Rb$_{2}$Au$_{2}$I$_{5}$Cl (space group Cm), -3% isotropic strain within the (100) plane
functional: HSE06@PBE
theoretical electronic band gap: 0.71 eV

Hf$_{3}$SiO$_{8}$ (space group C2/m), +1% isotropic strain within the (010) plane
functional: HSE06@PBE
theoretical electronic band gap: 4.50 eV

Fe$_{3}$Au$_{3}$O$_{8}$ (space group R32), -1% isotropic strain within the (0001) plane
functional: GGA-PBE
theoretical electronic band gap: 0.00 eV

W3GeSi5 (space group Imm2), +1.6% biaxial strain in the (001) plane
functional: WC
theoretical electronic band gap: 0.00 eV

S (space group P3121)
functional: GGA-PBE
theoretical electronic band gap: 2.39 eV
measured: S (orthorhombic, Fddd): band gap 2.6 eV

SbGaS2Te (space group Imm2), at 2 GPa
functional: PBE0
theoretical electronic band gap: 0.99 eV

lithium thiogallate (space group P-3m1), -3% isotropic strain within the (0001) plane
functional: GW (G₀W₀@PBE)
theoretical electronic band gap: 2.26 eV
measured: unstrained LiGaS2 (orthorhombic Pna21): band gap 4.15 eV (single crystal, optical absorption)

In$_{8}$Te$_{2}$Se$_{5}$S, nanosheet, -1.5% in-plane uniaxial strain perpendicular to the shortest lattice vector
functional: PBE+D3(BJ)
theoretical electronic band gap: 1.64 eV

thortveitite-type indium disilicate
functional: GW (G₀W₀@PBE)
theoretical electronic band gap: 4.98 eV

CdSnSTe (space group P4/mmm), on the lattice of PbSnSTe
functional: DFT-LDA
theoretical electronic band gap: 0.00 eV

B$_{3}$NAs$_{2}$ (space group Imm2)
functional: PBE0@PBE
theoretical electronic band gap: 1.63 eV

CsSnIBr$_{2}$ perovskite (space group P4/mmm), +2% strain applied along the [110] axis
functional: B3LYP
theoretical electronic band gap: 1.56 eV
measured: unstrained CsSnIBr2 (phase not stated): optical gap 1.65 eV (Tauc plot)

In$_{6}$P$_{5}$As (space group C222)
functional: LAK
theoretical electronic band gap: 1.48 eV

A15 Cr$_{3}$Ir, +0.8% strain applied along the [110] axis
functional: r²SCAN
theoretical electronic band gap: 0.00 eV
measured: unstrained Cr3Ir (Pm-3n): band gap 0 eV (a metal, no gap)

BaPbCl$_{6}$ (space group R-3m)
functional: WC
theoretical electronic band gap: 0.36 eV

ordered Al$_{1.5}$Ga$_{0.5}$O$_{3}$ (space group R-3)
functional: LAK
theoretical electronic band gap: 6.03 eV
measured: Al1.5Ga0.5O3 (alloy, R-3c): band gap 7.88 eV (film, XPS energy-loss onset)